DFT (PBE) gives orthorhombic PdNiGeSi [Pmn2₁] a calculated band gap of 0.00 eV.
HSE06 hybrid DFT gives triclinic Ti₂SiGeN₄O₂ [P1] a calculated band gap of 3.85 eV.
DFT (PBE) gives a monoclinic Ru₂GaP(100) slab [P2₁] (14.3 Å film) a calculated band gap of 0.00 eV.
HSE06 hybrid DFT predicts that cubic Na₃Bi (remark: doubtful: the gap is so narrow that the bands may be crossed or inverted) has a calculated band gap of 0.13 eV. Experimentally, Na3Bi (6-layer polytype, P63/mmc) has a band gap of 0.07 eV (film, 3 layers, 4.5 K, scanning tunnelling spectroscopy).
DFT (PBE) predicts that tetragonal MgHfN₂ [I4̄2d] has a calculated band gap of 2.50 eV.
HSE06@PBE predicts that a trigonal Cd₂SSe(112̄0) slab [P3m1] (6.4 Å film) has a calculated band gap of 2.63 eV.
r2SCAN+D4 gives an atomically thin sheet of rhombohedral BiSbTe₃ [R3m] (2 layers) a calculated band gap of 0.62 eV.
HSE06 hybrid DFT predicts that rhombohedral GaInO₃ [R3̄] has a calculated band gap of 3.38 eV. Experimentally, GaInO3 (β-Ga2O3 type, C2/m) has a band gap of 3.3 eV (approximate).
HSE06@PBE gives the (100) surface of InAl2P3 [I-4m2] (4.0 Å film) a calculated band gap of 2.61 eV.
r2SCAN+rVV10 predicts that monoclinic Ta₅Sb₂As₂ [C2/m] has a calculated band gap of 0.00 eV.
DFT-LDA predicts that a tetragonal MgHf₂N₃I(110) slab [P4/mmm] (11.2 Å film) has a calculated band gap of 0.00 eV.
HSE06+D3(BJ)-ATM predicts that trigonal Zn₂SSe [P3m1] has a calculated band gap of 2.46 eV.